When cubic CaMgAgLa (#216) is calculated with DFT-PBEsol, the ΔHf is -0.15 eV atom⁻¹. We ran DFT-PBEsol on Mg4RhAg (P4/mmm) and found that its ΔHf is -0.27 eV atom⁻¹. When tetragonal Ca2PtSe (#123) is calculated with TM, the orientationally averaged effective hole mass (harmonic average) is 0.255 mₑ. We ran MACE-MPA-0 (machine-learned potential) on Y2Se2Te (P-3m1) and found that its GH is 17.29 GPa, its Hill Young's modulus EH is 46.77 GPa, its elastic stiffness constant C11 is 75.03 GPa, its elastic stiffness constant C12 is 46.69 GPa, its elastic stiffness constant C13 is 42.90 GPa and its elastic stiffness constant C33 is 64.72 GPa. We ran PET-OMat-S (machine-learned potential) on tetragonal Y3ScCu4 (#123) and found that its volume per atom is 19.9 Å³/atom. When rhombohedral MgGeS2 (#166) is calculated with DFT (LDA), the orientationally averaged effective hole mass (harmonic average) is 0.660 mₑ. When trigonal InAl3SbAs3 (#156) (+1.5% (10-10) biaxial strain) is calculated with N12, the E(ε) − E(0) is 4.359 meV/atom and the half-trace of the in-plane stress tensor (compression negative) is 1.870 GPa. When hexagonal Ni6AgSb (#187) is calculated with DFT (r2SCAN), the volume per atom is 12.4 Å³/atom. We ran r2SCAN+D3(BJ)-ATM on C49 TiSi2 (+4.5% [001] uniaxial strain, lateral dimensions fixed) and found that its DOS near EF (about ±0.2 eV) is 0.263 states/eV per atom, its E(ε) − E(0) is 27.43 meV/atom and its uniaxial normal stress (compression negative) is 13.36 GPa. In the lab, unstrained BaSbO3 (breathing-distorted cubic perovskite, Fm-3m) shows a smallest direct gap of 2.54 eV (powder, 300 K, diffuse reflectance spectroscopy). When rhombohedral BaSbO3 (#148) (-0.75% (11-20) biaxial strain) is calculated with HISS+SOC, the calculated energy band gap is 2.18 eV. We ran DFT (LDA) on Cu2SnSb (R-3m) and found that its DOS near EF (about ±0.2 eV) is 0.443 states/eV per atom and its average vF is 10.56 10⁵ m/s. When tetragonal ordered BeS0.5Se0.5 (#115) (P = 2 GPa) is calculated with PET-OMat-S (machine-learned potential), the volume per atom is 15.5 Å³/atom. Experiment gives TiO2 (P42/mnm) a volume of 10.39 Å³/atom (300 K, diffraction). We ran hybrid DFT (HSE06) on monoclinic TiO2 (#14) and found that its volume per atom is 23.9 Å³/atom. Experimentally, unstrained HfO2 (amorphous) has a band gap of 5.7 eV (electron energy loss spectroscopy). We ran hybrid DFT (HSE06) on orthorhombic HfO2 (#29) (-1.5% [001] uniaxial strain) and found that its calculated energy band gap is 6.10 eV. We ran rev-vdW-DF2 on rhombohedral TaSe2 (#166) (under +3.38% shear between [1-100] and [11-20]) and found that its lowest zone-centre optic mode frequency (negative when imaginary) is 143.3 cm⁻¹. Experiment gives H2 (P63/mmc) at ambient pressure a band gap of 14.5 eV (vacuum-ultraviolet absorption). When H (Pa-3) (at 1 GPa) is calculated with RS-DDH, the calculated minimum direct band gap is 14.88 eV. When rhombohedral PbAlBHfSe6 (#146) is calculated with MACE-MPA-0+D3(BJ) (machine-learned potential), the incompressibility is 36 GPa. When orthorhombic Sc3SeS2 (#63) is calculated with DFT-PBEsol, the DOS near EF (about ±0.4 eV) is 0.634 states/eV per atom, the GH is 61.09 GPa, the Hill Young's modulus EH is 152.7 GPa, the highest zone-center phonon frequency of the computed cell is 306.8 cm⁻¹, the energy relative to the composition-weighted average of ScS and ScSe in their P63/mmc forms is 10.35 meV/atom and the Poisson's ratio νH in the Hill approximation is 0.249. We ran hybrid DFT (HSE06) on trigonal Hg3Zn3Se5Te (#156) and found that its ΔHf is -0.52 eV atom⁻¹. We ran hybrid DFT (HSE06) on tetragonal RbMg4Sb3 (#123) and found that its lattice constant a is 4.713 angstrom, its lattice constant c is 11.31 angstrom, its density is 3.621 g cm⁻³, its average nearest-neighbour interatomic distance is 2.991 angstrom, its shortest Sb–neighbor distance in the first coordination shell is 2.818 angstrom and its distance from Sb to its farthest first-shell neighbor is 2.982 angstrom. When cubic TiNbMoCu (#216) (-0.5% (001) biaxial strain) is calculated with hybrid DFT (HSE06), the calculated energy band gap is 0.00 eV. We ran DFT (r2SCAN) on monoclinic Co2Cu5Ni (#10) and found that its DOS near EF (about ±0.4 eV) is 0.570 states/eV per atom, its spin polarization P close to the Fermi level is -33.90 %, its GH is 69.74 GPa, its Hill Young's modulus EH is 185.2 GPa, its highest zone-center phonon frequency of the computed cell is 280.9 cm⁻¹ and its largest single-site spin moment (m_max) is 1.964 Bohr magnetons. We ran rVV10 on Mg2Al2S3Te2 (P-3m1) and found that its lowest zone-centre optic mode frequency (negative when imaginary) is 31.49 cm⁻¹. We ran hybrid DFT (HSE06) on La2GeSi (Pmc21) and found that its volume per atom is 26.2 Å³/atom. We ran hybrid DFT (HSE06) on cubic NbW (#227) (-2% [001] uniaxial strain) and found that its DOS near EF (about ±0.2 eV) is 0.574 states/eV per atom, its average vF is 8.080 10⁵ m/s, its E(ε) − E(0) is 6.918 meV/atom and its uniaxial normal stress (compression negative) is -6.867 GPa. We ran DFT (r2SCAN) on β-TeO3 (+3% [0001] uniaxial strain) and found that its E(ε) − E(0) is 7.113 meV/atom and its uniaxial normal stress (compression negative) is 6.765 GPa. When tetragonal NbAl2Mn3 (#123) (lattice fixed to that of HfAl2Mn3) is calculated with DFT (r2SCAN) (remark: without LO-TO splitting), the maximum zone-center phonon frequency (no LO-TO splitting) is 273 cm⁻¹. When tetragonal FePt2Ni (#123) is calculated with DFT (r2SCAN), the net magnetization is 1.30 Bohr magnetons per atom. We ran DFT-PBEsol on YCuW2O8 (P-1) and found that its lowest zone-centre optic mode frequency (negative when imaginary) is 32.19 cm⁻¹. When monoclinic OsHCl6 (#12) (P = 2 GPa) is calculated with v2-sregTM, the net magnetization is 0.00 Bohr magnetons per atom. When hexagonal CrN2 (#194) is calculated with DFT-PBEsol, the ΔHf is -0.55 eV atom⁻¹. We ran PET-MAD-S 1.6+D3(BJ) (machine-learned potential) on MgSe (R3m) (+1.6% uniaxial strain along [1-100]) (remark: without LO-TO splitting) and found that its maximum zone-center phonon frequency (no LO-TO splitting) is 322 cm⁻¹.